| Crystal | Symmetry | Case | experiment | Theory | Result |
|---|---|---|---|---|---|
| rhombohedral LiZnF3 | R3c | - | - | r²SCAN | electron effective mass in the lightest direction 0.54 mₑ; electron effective mass in the heaviest direction 0.57 mₑ; conduction-band density of states effective mass 0.55 mₑ; CB to CB+1 separation ΔE at the CBM k-point 4.79 eV; smallest vertical gap to the next band up among states near the conduction band edge 4.60 eV; smallest principal effective mass of holes 2.38 mₑ |
| hexagonal CrN | P6_3/mmc | - | CrN (Fm-3m): volume = 8.92 Å³/atom (diffraction) | r²SCAN | volume 8.8 A^3/atom |
| tetragonal CaPdN | P4/nmm | - | - | r2SCAN+rVV10 | net magnetization 0.33 μB/atom |
| cubic Ca2ReH6 | Fm-3m | element: H | - | PBEsol, harmonic | lowest Γ-point optical phonon frequency (PBEsol, negative if imaginary) 162 cm⁻¹; PBEsol wavenumber of the highest mode at q = 0 with no LO-TO correction 1834 cm⁻¹; lowest phonon frequency at cell-doubling q-points (PBEsol, negative if imaginary) 73 cm⁻¹; PBEsol frequency of the most unstable phonon mode (negative, or 0 if no mode is unstable) 0 cm⁻¹; maximum phonon frequency (PBEsol) 1834 cm⁻¹; PBEsol mean phonon frequency ⟨ω⟩ 675 cm⁻¹ |
| cubic NaBaIrH6 | F-43m | - | - | GGA-PBEsol | density 5.20 g/cm³ |
| tetragonal LaThP2 | P4/mmm | - | - | r²SCAN | resistivity ρ at 300 K 16.3 μΩ cm |
| tetragonal KBiTi2O6 | P4mm | - | - | at 0 K, PBEsol | maximum rij^S 41.44 pm/V; maximum clamped electro-optic figure of merit n³r 590.7 pm/V; maximum clamped EO figure of merit n³r/εr (εr in the field direction) 13.71 pm/V |
| rhombohedral Pd2AuTe3Se3 | R3 | - | - | r2SCAN+rVV10 | density 8.51 g/cm³; energy above the convex hull of competing phases 31 meV per atom; cohesive energy of the solid 3.38 eV per atom; N(EF) 0.53 per eV per atom |
| In6MoO12 | R-3 | temperature: 300 | - | r²SCAN | r2SCAN BTE 4ph share of heat-carrying phonon scattering at T = 300 K 11 % |
| tetragonal Na2MgIn3 | P4/mmm | - | - | GGA-PBE | volume 26.0 A^3/atom |
| rhombohedral TlBa2TaO6 | R-3 | - | - | r²SCAN | net magnetization 0.00 μB/atom |
| trigonal Na2PdC2 | P-3m1 | - | - | r²SCAN | high-frequency dielectric constant ε∞ 6.54; frequency of the softest optical mode at the Brillouin-zone center 91 cm⁻¹; ω_max(Γ) with LO–TO splitting 1887 cm⁻¹; 1/ε∞ − 1/ε_0 0.0587 |
| Ca2Pt2Cd | Immm | - | - | r2SCAN, for the best-conducting or the mean polarisation | lowest plasmon energy for the most conductive or the average polarisation 10.22 eV |
| tetragonal YSb2O4I | P4/mmm | - | - | r²SCAN | density 6.25 g/cm³; cohesive energy of the solid 4.76 eV per atom |
| orthorhombic BeSnF4 | Pmn2_1 | - | - | r²SCAN | net magnetization 0.00 μB/atom |
| tetragonal Zr2CoH5 | P4/ncc | - | - | r²SCAN | maximum zone-center phonon frequency without the nonanalytic correction 1427 cm⁻¹; min. optical phonon freq. 97 cm⁻¹; H vibrational wavenumber (in phase with its own images) 1187 cm⁻¹ |
| PbBi2O4 | C2/c | - | - | GGA-PBE | volume 20.6 A^3/atom |
| PdOsP2Se2 | P21 | - | - | GGA-PBEsol | density 8.58 g/cm³ |
| tetragonal Li2TlAlS4 | I-42m | - | - | the Wannier-Mott model (on r2SCAN's masses and permittivity) | effective Bohr radius of the Mott-Wannier exciton 12.7 Å; Wannier-Mott exciton binding energy 0.111 eV |
| tetragonal RhHg2 | P4/mmm | - | - | r2SCAN+rVV10 | density 13.33 g/cm³; energy above the convex hull of competing phases 0 meV per atom; cohesive energy of the solid 2.46 eV per atom; N(EF) 0.29 per eV per atom |
| tetragonal Ba4PtS3 | P4/mmm | - | - | r2SCAN, of the electrons alone, at long wavelengths | refr. index 2.367; n_max − n_min 0.127 |
| rhombohedral Li5Mg2N3 | R-3m | - | - | r²SCAN | heat of formation -0.61 eV per atom |
| orthorhombic RbLiTiO3 | Cmcm | - | - | GGA-PBEsol | net magnetization 0.00 μB/atom |
| tetragonal Ba2SiAs4 | I-42d | - | - | r²SCAN | calculated Eg 0.90 eV |